First-principles data

## Hf4ZrTi3O4 in Cm, #8
PBEsol+DMFT results
largest lasting moment of a d shell in the paramagnet: 0.087 μB
largest instantaneous moment of a d shell: 1.547 μB
mass enhancement of the quasiparticles: 1.115

## Ag2AlGaS4 in I-4, #82
HSE06@PBE results
calculated band gap: 2.69 eV

## Ta2Nb3Hg in Cmmm, #65
r²SCAN+rVV10 results
energy of formation: 0.07 eV per atom

## Ti2W2CoPt3Si8 in C2/m, at 16 GPa
DFT (r2SCAN) results
volume: 12.7 Å³ per atom

## MgTi3Fe4 in R-3m, #166
SevenNet-0 (machine-learned potential) results
volume: 13.2 Å³ per atom

## C10H34N4Na2O22P4 in P-1, #2
rVV10 results
remark: doubtful: the cell isn't fully relaxed
volume: 8.9 Å³ per atom
observed: volume 8.98 Å³/atom (193 K, diffraction)

## NbPt8 in I4/mmm, #139
MACE-MPA-0 (machine-learned potential) results
elastic constant C44: 99.17 GPa
Poisson's ratio (Hill average): 0.364
longitudinal speed of sound in a polycrystal: 4.334 km/s
transverse speed of sound in a polycrystal: 2.003 km/s
elastic Debye temperature: 267.7 K

## Rb2MnCl6 in Fm-3m, spins parallel
DFT (LDA) results
volume: 23.4 Å³ per atom
observed: Rb2MnCl6 (Fm-3m): volume 26.45 Å³/atom (diffraction)